Simulation summary

WC gives RbO3Br [R3m, #160] a volume per atom of 17.9 Å3/atom. BLYP gives AgIn [P3m1, #156] a volume per atom of 24.7 Å3/atom. MACE-MPA-0 (machine-learned potential) predicts that NaNO2 [Imm2, #44] has a volume per atom of 14.0 Å3/atom. In experiments on it, the volume is 13.92 Å³/atom (diffraction). PBE gives Ti [P6/mmm] a volume per atom of 17.1 Å3/atom. In experiments on Ti (P63/mmc), the volume is 17.66 Å³/atom (diffraction). PET-MAD-S 1.6 (machine-learned potential) predicts that HfSiC2 [P-4m2, #115] (-2% (001) biaxial strain) has a volume per atom of 12.7 Å3/atom. PET-OMAD-S (machine-learned potential) predicts that ε-ZrH2 [I4/mmm] (at 10 GPa) has a volume per atom of 8.4 Å3/atom. Measurements on ZrH2 (I4/mmm) at ambient pressure find a volume of 9.13 Å³/atom (diffraction). SevenNet-0 (machine-learned potential) predicts that AgAl3 [P-3m1, #164] has a volume per atom of 16.7 Å3/atom. PET-MAD-S 1.6 (machine-learned potential) gives α-MoB2 (under 8 GPa pressure) a volume per atom of 8.5 Å3/atom. Experiment gives MoB2 (P6/mmm) at ambient pressure a volume of 8.14 Å³/atom (diffraction). r2SCAN gives hcp Y [P63/mmc, #194] (+1.5% (0001) biaxial strain) a volume per atom of 34.3 Å3/atom. In experiments on unstrained Y (P63/mmc), the volume is 33.79 Å³/atom (diffraction). PET-OMAD-S (machine-learned potential) gives LaYSn6 [Fm-3m, #225] a volume per atom of 25.9 Å3/atom. WC predicts that NaCl-type SnAs (under 4.5 GPa pressure) has a volume per atom of 22.1 Å3/atom. r2SCAN predicts that ordered Ga0.5In0.5P [P3m1, #156] has a volume per atom of 23.1 Å3/atom. Stillinger-Weber (force field) predicts that Hg4SeS3 [P-43m] has a volume per atom of 25.8 Å3/atom. PBEsol predicts that Tl3TaO4 [I-43m] has a volume per atom of 19.6 Å3/atom. MACE-MPA-0 (machine-learned potential) gives ordered Mg0.5Zn0.5Se [R-3m, #166] (ε_[0001] = -1.2%, uniaxial) a volume per atom of 19.9 Å3/atom. PBEsol gives PbS [P42/mmc, #131] a volume per atom of 30.7 Å3/atom. In the lab, PbS (Fm-3m) shows a volume of 25.98 Å³/atom (200 K, diffraction).